Computed values

Tl2VSiO5 [P4/nmm, no. 129] / PBE+U / formation energy -2.15 eV/atom
La2Mn2CSi2 [C2/m, no. 12] / PET-OMat-S (machine-learned potential) / formation energy -0.57 eV/atom
AgAu3In [P-1] / PBEsol / formation energy -0.06 eV/atom
Mn2Fe3Ni5 [P4/mmm, no. 123] / r2SCAN (remark: doubtful: it relaxed to a cell whose proportions differ from the given one's by over 8%) / formation energy -0.13 eV/atom
hexaindium heptasulfide [P21/m, no. 11], under biaxial strain of -2.25% in the (010) plane / PBEsol / volume 21.9 Å³/atom [measured: unstrained In6S7 (P21/m): volume = 22.86 Å³/atom (diffraction)]
WMo2Te6 [C2/m, no. 12] / rVV10 / formation energy -0.01 eV/atom
FePdB2 [Imma, no. 74], ferromagnetic (110) sheets with alternating magnetization / r2SCAN / density of states within about 0.4 eV of the Fermi level 0.417 states/eV per atom / largest spin moment on one atom 1.595 μB
W3Ta2TiAl2 [Pm] / optPBE-vdW / volume 16.4 Å³/atom
AgIn8 [I4/mmm, no. 139], at p = 4 GPa / r2SCAN / density of states within about 0.2 eV of the Fermi level 0.386 states/eV per atom
gadolinium dicarbide [C2/m, no. 12] / r2SCAN / longitudinal speed of sound in a polycrystal 4.947 km/s / transverse speed of sound in a polycrystal 2.618 km/s / elastic Debye temperature 364.7 K
C12H14N4O6Hg [P-1, no. 2], same cell size and shape as C12H14N4O6Zn / r2SCAN+D3(BJ) / electron effective mass 1.78 m_e
ordered SnS0.6Se0.4 [Immm, no. 71] / PBEsol / shear modulus (Hill average) 30.37 GPa / Young's modulus (Hill average) 77.74 GPa / Poisson's ratio (Hill average) 0.280 / longitudinal speed of sound in a polycrystal 4.175 km/s / transverse speed of sound in a polycrystal 2.308 km/s / elastic Debye temperature 262.9 K
Ni2SSe2 [R-3m, no. 166] / LDA+SOC / density of states within about 0.2 eV of the Fermi level 0.624 states/eV per atom
Au4In3Sb [I4/mmm] / BEEF-vdW (remark: doubtful: it includes the strain energy of another functional's geometry) / formation energy -0.09 eV/atom
Cs3AuGe4 [Pmmn, no. 59], -0.5% axial strain in the [010] direction / r2SCAN / lattice constant a 7.265 Å / lattice constant b 13.09 Å / lattice constant c 6.163 Å / density 5.022 g/cm³ / mean distance to the nearest neighbour 2.966 Å / shortest distance from Ge to its first shell of neighbours 2.546 Å [measured: Cs3AuGe4 (Pmmn): a = 7.179, b = 12.993, c = 6.122 Å (diffraction, on the paper's own axes)]
Sc2CrAu9 [P4/mmm, no. 123] / LAK / magnetic moment 0.39 μB/atom
BaCoZnAl [R3m, no. 160] / r2SCAN (remark: doubtful) / lattice constant c 17.24 Å
SiS [Cmc21], +2.25% uniaxial strain along [100], other dimensions held / HSE06+D3(BJ) / energy relative to the unstrained cell 6.142 meV/atom / uniaxial stress, positive in tension 4.005 GPa
C17H15NO4 [P1], -2% biaxial strain in the (001) plane / rVV10 / calculated band gap 2.26 eV
CuAgPtNiAl4 [Pmmm] / HSE06 / calculated band gap 0.00 eV
CdClI [C2/m, no. 12] / r2SCAN+D3(BJ) / density 4.984 g/cm³ / mean distance to the nearest neighbour 2.738 Å / lattice constant a 13.87 Å / lattice constant b 4.114 Å / lattice constant c 6.868 Å / β of the conventional cell 110.9 °
Li4Pb2S5O [Cm, no. 8] / PBEsol / bulk modulus 35 GPa
C7H6IN3O4S2 [P1, no. 1] / rVV10 / bulk modulus 21 GPa
Ni2MnSb [Pm-3m, no. 221] / PBEsol / magnetic moment 1.06 μB/atom [measured: Ni2MnSb (L21, Fm-3m): saturation moment per atom = 0.88 μB (spontaneous magnetisation at 4.2 or 5 K)]